First-principles data

[DFT-HSE06] Cs2RbInCl6 (R3): calculated bandgap = 5.31 eV
[DFT-PBE] Mo9P (Amm2): calculated bandgap = 0.00 eV
[DFT-HSE06] PtTe2Br6 (P-1): calculated bandgap = 2.11 eV
[DFT-HSE06] ZrH4Si2O4 (P-4m2): calculated bandgap = 6.31 eV
[DFT-HSE06] ordered Cs0.6Rb0.4Br0.4Cl0.6 (I4/mmm): calculated bandgap = 6.14 eV
[r²SCAN+rVV10] K2Pt3Si2S8 (C2/m): calculated bandgap = 1.86 eV
[DFT-HSE06] scheelite-type erbium vanadate (remark: 4f levels left out): calculated bandgap = 4.27 eV
[DFT-HSE06] LuRbF4 (R-3m): calculated bandgap = 8.88 eV
[PBE0] KScS2O8 (R3): calculated bandgap = 7.48 eV
[r²SCAN+D4] Si2H5Cl3 (P1): calculated bandgap = 6.03 eV
[DFT-HSE06] AcNa3O3 (Pm-3m): calculated bandgap = 1.72 eV
[DFT-HSE06] GaSbO4 (gallium antimonate) (I41md): calculated bandgap = 2.91 eV
[DFT-HSE06] PH4Br (P4/nmm): calculated bandgap = 5.31 eV
[r²SCAN+rVV10] Mg5Se4I2 (P-3m1): calculated bandgap = 3.22 eV
[DFT-HSE06] Au5Ag3S4 (P-1): calculated bandgap = 1.96 eV
[DFT-r2SCAN] Gd8O5N4H2 (R-3m): calculated bandgap = 1.19 eV
[DFT-HSE06] LuBr3 (lutetium tribromide) (R-3): calculated bandgap = 5.35 eV
[r²SCAN+rVV10] Cs2NaInI6 (Fm-3m): calculated bandgap = 1.10 eV
[DFT-HSE06] tetragonal BiCoO3 (P4mm): calculated bandgap = 2.94 eV [experiment: band gap 1.7 eV (tetragonal perovskite, powder, soft X-ray emission and absorption)]
[DD-RSH-CAM with spin-orbit coupling] Hf3Lu4O12 (P-1): calculated bandgap = 7.40 eV
[optB86b-vdW] BiYPoSe2 (P63mc): calculated bandgap = 0.66 eV
[DFT-r2SCAN] GaSc2K3O6 (C2/m): calculated bandgap = 4.54 eV
[DFT-HSE06] Ca2BrClF2 (P4mm): calculated bandgap = 6.79 eV
[DFT-HSE06] ZnCN2 (R-3m): calculated bandgap = 3.43 eV [experiment: ZnCN2 (I-42d): band gap 4.32 eV (indirect gap)]
[DFT-HSE06] Th2Ag2O5 (C2/m): calculated bandgap = 3.67 eV
[DD-r²SCANH with spin-orbit coupling] Ra2GaTaO6 (Fm-3m): calculated bandgap = 6.06 eV
[r²SCAN+rVV10] YBiO2Br2 (P4mm): calculated bandgap = 2.91 eV
[DFT-r2SCAN] CsMo(CO3)2 (R-3): calculated bandgap = 2.24 eV
[DFT-PBE] Sn4PdCs4 (P42/n): calculated bandgap = 0.66 eV
[DFT-r2SCAN] Ga2Au2Sr (I4/mmm): calculated bandgap = 0.00 eV
[DFT-r2SCAN] Mg3Tm (Pm-3m) (remark: 4f levels left out): calculated bandgap = 0.00 eV
[DFT-HSE06] Pb3Al2O5Cl2 (I213): calculated bandgap = 3.81 eV